Computed values

[r²SCAN] orthorhombic TcP2 (space group Pnnm, no. 58): D_calc = 5.87 g/cm³, energy relative to competing phases = 118 meV per atom, cohesive energy Ec = 4.79 eV per atom, DOS at EF = 0.53 per eV per atom
[r²SCAN] tetragonal PtTl2 (space group I4/mcm, no. 140): V/N = 22.6 Å³ per atom; vs lab value: volume 21.58 Å³/atom (diffraction)
[r²SCAN+rVV10] trigonal La2GeBr2 (space group P-3m1, no. 164): D_calc = 5.09 g/cm³, energy relative to competing phases = -6 meV per atom, cohesive energy Ec = 4.83 eV per atom
[r²SCAN] orthorhombic MgGe2 (space group Cmcm, no. 63): ΔEf = 0.11 eV per atom
[r²SCAN] RbAg2VO4 (space group I-42m): D_calc = 5.46 g/cm³, cohesive energy Ec = 4.45 eV per atom
[DD-r²SCANH with spin-orbit coupling] trigonal CaIn3P3 (space group P3m1, no. 156): calculated band-gap energy = 1.41 eV
[r²SCAN] orthorhombic Li2GeS3 (space group Imm2, no. 44): V/N = 20.1 Å³ per atom
[r²SCAN] hexagonal SrIr6Sb4 (space group P-6m2, no. 187): D_calc = 13.99 g/cm³, energy relative to competing phases = 198 meV per atom, cohesive energy Ec = 5.17 eV per atom, DOS at EF = 0.52 per eV per atom
[r²SCAN+D4, averaged at 300 K] ScOBr (space group Pmmn): ⟨mh*⟩ = 1.71 m0
[r²SCAN] rhombohedral Cs2RbKBr4 (space group R-3m, no. 166): V/N = 43.6 Å³ per atom
[r²SCAN+rVV10] hexagonal BaCuAs (space group P63/mmc, no. 194): D_calc = 6.18 g/cm³, energy relative to competing phases = -43 meV per atom, cohesive energy Ec = 4.05 eV per atom
[r²SCAN] tetragonal LaCu2N2 (space group I-4m2, no. 119), spin-paired calculation: D_calc = 6.64 g/cm³, cohesive energy Ec = 4.62 eV per atom, DOS at EF = 0.835 per eV per atom